Simulation summary

PBEsol predicts that Ge5Si2C in P3m1 has a volume per atom of 19.4 Å³ per atom. SevenNet-0 (machine-learned potential) gives GaIn3N3As in No. 156 (remark: doubtful: it relaxed to a cell whose proportions differ from the given one's by over 8%) a volume per atom of 17.4 Å³ per atom. r²SCAN predicts that Al2RhIr in No. 123 (+2% isotropic strain within the (001) plane) has a volume per atom of 13.6 Å³ per atom. SevenNet-l3i5 (machine-learned potential) gives GaCsF4 in No. 119 a volume per atom of 21.7 Å³ per atom. PET-OMAD-S (machine-learned potential) gives HfSiC2 in No. 156 a volume per atom of 13.0 Å³ per atom. LDA gives AlTi3HfN3 in No. 164 (+1.2% uniaxial deformation along [0001]) a volume per atom of 11.5 Å³ per atom. PET-OMAD-S (machine-learned potential) gives Te in Pm-3m a volume per atom of 31.1 Å³ per atom. When Te (P3121) is measured, the volume is 34.00 Å³/atom (diffraction). PBEsol gives MgSO4 in No. 82 a volume per atom of 17.3 Å³ per atom. When MgSO4 (Pnma) is measured, the volume is 11.39 Å³/atom (300 K, diffraction). PET-OMat-S (machine-learned potential) gives PdCoRuSi6 in No. 107 (+3.6% isotropic strain within the (110) plane) a volume per atom of 15.1 Å³ per atom. PET-OMat-S (machine-learned potential) predicts that CdS in No. 186 has a volume per atom of 26.2 Å³ per atom. Experimentally, CdS (F-43m) has a volume of 24.81 Å³/atom (diffraction). PBE predicts that HgSnSeTe in Ima2 has a volume per atom of 29.8 Å³ per atom. PBEsol+D3 predicts that rock-salt NaI has a volume per atom of 31.3 Å³ per atom. Experiment gives it a volume of 33.90 Å³/atom (diffraction).